Within vdW-DF-cx, Ge<sub>6</sub>SSe<sub>2</sub>Te<sub>3</sub> in C2/m is found to have an average volume per atom of 24.4 Å3/atom.
Zr<sub>2</sub>TiHfO<sub>8</sub> in I-42m was studied in GW (G0W0@PBE), where its theoretical bandgap energy equals 5.38 eV.
TaTiSi<sub>4</sub> in F222 (+4.5% uniaxial deformation along [100]) was studied in AM05, where its N(E) within ~0.2 eV of E<sub>F</sub> equals 0.259 states/eV per atom.
Within MACE-MPA-0 (machine-learned potential), Li4Pt2AgAl in R-3m is found to have a second-order elastic constant C<sub>11</sub> of 124.4 GPa, a second-order elastic constant C<sub>12</sub> of 64.07 GPa, a second-order elastic constant C<sub>13</sub> of 32.04 GPa, a second-order elastic constant C<sub>33</sub> of 130.1 GPa and a second-order elastic constant C<sub>44</sub> of 14.62 GPa.
Within B3PW91, ZnCdSe<sub>2</sub> in P3m1 (biaxially strained by +0.5% in the (0001) plane) is found to have a theoretical bandgap energy of 1.92 eV. As measured, unstrained ZnCdSe2 (alloy, F-43m) has a band gap of 2.1 eV (experimental value quoted from Adachi's 2009 compilation).
Within DFT (PBEsol), NaCuHfSe3 in Pnma (+3.6% uniaxial strain along [001], other dimensions held) is found to have an average nearest-neighbor distance ⟨d<sub>NN</sub>⟩ of 2.603 Å, a d<sub>min</sub>(Se–first shell) of 2.427 Å and a longest Se bond length in the first coordination shell of 3.009 Å.
Within revTPSS, silver nitrate in R3m (remark: doubtful: it includes the strain energy of another functional's geometry) is found to have a ΔH<sub>f</sub> of -0.10 eV atom⁻¹. Measurements on AgNO3 (Pbca) find a formation enthalpy of -129.39 kJ/mol (298 K).
Al<sub>2</sub>GaIn<sub>3</sub>N<sub>6</sub> in Cm (+2% biaxial (100) strain at constant perpendicular cell length) was studied in PBE+D3, where its hole eff. mass (directional harmonic avg.) equals 0.310 m_e.
Within MACE-MPA-0 (machine-learned potential), Sn3GeO8 in Immm is found to have an average volume per atom of 11.8 Å3/atom.
Within HSE06@PBE, pyrite-type platinum diphosphide in Pa-3 (biaxially strained by +3% in the (001) plane) (remark: doubtful: the step to a band edge, which was taken from another method's bands, may not hold here) is found to have a theoretical bandgap energy of 1.39 eV.
Cs2AgSbBr6 in P4/mmm (P4/mmm order with 67% unlike pairs) was studied in DFT (PBEsol), where its average volume per atom equals 34.1 Å3/atom.
Zn<sub>4</sub>SeTe<sub>3</sub> in P-4m2 was studied in WC, where its hole eff. mass (directional harmonic avg.) equals 0.180 m_e.